Computed values

When Bi$_{3}$SbSe$_{6}$ (space group P2$_{1}$/m) is calculated with DFT-HSE06, the computed lowest direct bandgap is 1.22 eV and the computed E$_{g}$^SOC is 0.86 eV.
When Zn$_{2}$GeSiN$_{4}$ (space group P2$_{1}$) is calculated with DFT-HSE06, the computed lowest direct bandgap is 4.16 eV and the computed E$_{g}$^SOC is 4.16 eV.
We ran DFT-HSE06 on AgInW$_{2}$O$_{8}$ (space group P2/c) and found that its computed lowest direct bandgap is 3.59 eV. In experiments on AgInW2O8 (P2/c), the band gap is 3.12 eV (nanostructure, UV-vis diffuse reflectance).
When IrPS (space group P2$_{1}$3) is calculated with DFT-HSE06, the computed lowest direct bandgap is 3.19 eV and the computed E$_{g}$^SOC is 2.62 eV.